DFT results

| Compound | Space group | System | Theory | Remark | Result | measured |
|---|---|---|---|---|---|---|
| Co2C | Pnnm, no. 58 | -0.75% biaxial strain in the (001) plane | r²SCAN | - | a-axis lattice constant 4.288 Å; b lattice parameter 4.290 Å; c 2.871 Å; volumetric mass density 8.170 g/cm3; avg. NN distance rNN 1.869 Å; shortest bond length from C to its first coordination sphere 1.869 Å | Co2C (Pnnm): a = 4.371, b = 4.447, c = 2.897 Å (diffraction, on the paper's own axes); unstrained Co2C (Pnnm): density 7.76 g/cm³ |
| MgFeF6 | R-3 | - | r²SCAN | doubtful: two programs disagree under PBEsol | a-axis lattice constant 5.031 Å | - |
| KHI2 | I4/mcm, no. 140 | +1.5% biaxial strain in the (001) plane | r²SCAN | - | a-axis lattice constant 8.165 Å; c 8.549 Å; volumetric mass density 3.425 g/cm3; avg. NN distance rNN 2.367 Å; shortest bond length from K to its first coordination sphere 3.721 Å; maximum first-shell K–neighbour separation r_max 3.721 Å | - |
| Au2Nb3Ti3 | R32, no. 155 | - | r²SCAN | - | a-axis lattice constant 7.261 Å; c 8.967 Å; volumetric mass density 9.932 g/cm3; avg. NN distance rNN 2.637 Å | - |
| TaNaLi2S4 | P-42m, no. 111 | +3% biaxial strain in the (001) plane | r²SCAN | - | a-axis lattice constant 6.267 Å; c 6.843 Å; volumetric mass density 2.138 g/cm3; avg. NN distance rNN 2.423 Å; shortest bond length from Li to its first coordination sphere 2.572 Å; maximum first-shell Li–neighbour separation r_max 2.572 Å | - |
| Cu2MgSiS4 | Pmn21, no. 31 | +1.5% biaxial strain in the (001) plane | r²SCAN | - | a-axis lattice constant 7.656 Å; b lattice parameter 6.502 Å; c 6.107 Å; volumetric mass density 3.361 g/cm3; avg. NN distance rNN 2.224 Å; shortest bond length from Cu to its first coordination sphere 2.296 Å | Cu2MgSiS4 (Pmn21): a = 7.563, b = 6.448, c = 6.179 Å (single crystal, single-crystal X-ray diffraction, on the paper's own axes); unstrained Cu2MgSiS4 (orthorhombic, Pmn21): density 3.392 g/cm³ (from X-ray cell) |
| Cu2MgGeSe4 | I-42m, no. 121 | -1.5% uniaxial strain along [001] | r²SCAN | - | a-axis lattice constant 5.752 Å; c 10.89 Å; volumetric mass density 4.975 g/cm3; avg. NN distance rNN 2.425 Å; shortest bond length from Cu to its first coordination sphere 2.405 Å; maximum first-shell Cu–neighbour separation r_max 2.405 Å | - |
| ordered Mg0.5Cd0.5SiP2 | I-4, no. 82 | - | r²SCAN | - | a-axis lattice constant 5.702 Å; c 10.36 Å; volumetric mass density 3.125 g/cm3; avg. NN distance rNN 2.329 Å | - |
| PbSiGe2 | C2/m, no. 12 | +2% uniaxial strain along [010] | r²SCAN | - | a-axis lattice constant 13.94 Å; b lattice parameter 4.229 Å; c 7.256 Å; volumetric mass density 5.998 g/cm3; avg. NN distance rNN 2.487 Å; shortest bond length from Si to its first coordination sphere 2.395 Å | - |
| LiO | C2/m | - | r²SCAN | - | a-axis lattice constant 5.614 Å; b lattice parameter 3.477 Å; c 3.870 Å; volumetric mass density 2.181 g/cm3; avg. NN distance rNN 1.732 Å; β (conventional cell) 112.3 deg | LiO (P63/mmc): density 2.36 g/cm³ (given as specific gravity) |
| InY5N6 | P2/m, no. 10 | - | HSE | - | a-axis lattice constant 5.940 Å; b lattice parameter 3.431 Å; c 8.364 Å; volumetric mass density 6.269 g/cm3; avg. NN distance rNN 2.404 Å; β (conventional cell) 90.48 deg | - |
| HfCdO3 | R-3, no. 148 | - | r²SCAN | - | a-axis lattice constant 5.518 Å; c 14.95 Å; volumetric mass density 8.567 g/cm3; avg. NN distance rNN 2.081 Å | - |
| Sr4N2HBr | R-3m, no. 166 | - | r²SCAN | - | a-axis lattice constant 3.873 Å; c 40.90 Å; volumetric mass density 4.307 g/cm3; avg. NN distance rNN 2.719 Å | - |
| CaS3 | Aea2, no. 41 | - | r²SCAN | - | a-axis lattice constant 6.722 Å; b lattice parameter 7.790 Å; c 6.842 Å; volumetric mass density 2.526 g/cm3; avg. NN distance rNN 2.275 Å | - |
| RhZnF6 | R-3, no. 148 | +1.6% biaxial strain in the (0001) plane | r²SCAN | - | a-axis lattice constant 5.058 Å; c 13.50 Å; volumetric mass density 4.699 g/cm3; avg. NN distance rNN 1.932 Å; shortest bond length from Rh to its first coordination sphere 1.920 Å; maximum first-shell Rh–neighbour separation r_max 1.920 Å | - |
| B2CO | I-42d | at 2.5 GPa | r²SCAN | - | a-axis lattice constant 3.696 Å; c 7.451 Å; volumetric mass density 3.238 g/cm3; avg. NN distance rNN 1.584 Å; shortest bond length from O to its first coordination sphere 1.650 Å; maximum first-shell O–neighbour separation r_max 1.650 Å | - |